Calculations on MnB (space group I41/amd) with r2SCAN meta-GGA yield a V/N of 8 Å^3/atom. In experiments on MnB (Pnma), the volume is 8.58 Å³/atom (diffraction).